First-principles data

TPSS run on Sc2InAlN4 (R3m) finished: volume = 11 Å^3/atom
rev-vdW-DF2 run on boron nitride (Fmm2), pressure: 4 GPa finished: volume = 8 Å^3/atom; vs expt.: BN (F-43m) at ambient pressure: volume 5.91 Å³/atom (diffraction)
PBE run on Hf2CN (P-3m1) finished: volume = 12 Å^3/atom
PBEsol run on bcc elemental sodium, pressure: 8 GPa finished: volume = 23 Å^3/atom; vs expt.: Na (Im-3m) at ambient pressure: volume 37.98 Å³/atom (78 K, diffraction)
r²SCAN run on B1 strontium monotelluride, pressure: 2 GPa finished: volume = 36 Å^3/atom
r²SCAN run on fcc metallic silver finished: volume = 17 Å^3/atom; vs expt.: volume 16.87 Å³/atom (diffraction)
PET-MAD-S 1.6 (machine-learned potential) run on GeSiC2 (P-4m2), +0.5% uniaxial strain along [001] finished: volume = 11 Å^3/atom
PBE+rVV10L run on rock-salt LaP (Fm-3m), at 8 GPa finished: volume = 25 Å^3/atom; vs expt.: LaP (Fm-3m) at ambient pressure: volume 27.18 Å³/atom (diffraction)
PET-OMat-S (machine-learned potential) run on AgAl3 (Cmmm) finished: volume = 17 Å^3/atom
PBE+D3(BJ) run on wurtzite boron monophosphide, pressure: 8 GPa finished: volume = 11 Å^3/atom; vs expt.: BP (F-43m) at ambient pressure: volume 11.68 Å³/atom (diffraction)
SevenNet-0 (machine-learned potential) run on NbZrN2 (P4/nmm) finished: volume = 12 Å^3/atom
PET-OMAD-S (machine-learned potential) run on CuAl3 (Pm-3m) finished: volume = 15 Å^3/atom
PBEsol run on AlPSe4 (I-4) finished: volume = 25 Å^3/atom
PBE run on cubic disodium sulfide finished: volume = 24 Å^3/atom; vs expt.: volume 23.39 Å³/atom (diffraction)
PBEsol run on NaTaAs2 (R-3m) (remark: doubtful: it relaxed to a cell whose proportions differ from the given one's by over 8%) finished: volume = 20 Å^3/atom
r²SCAN run on Rb (Im-3m) finished: volume = 95 Å^3/atom; vs expt.: volume 88.37 Å³/atom (77 K, diffraction)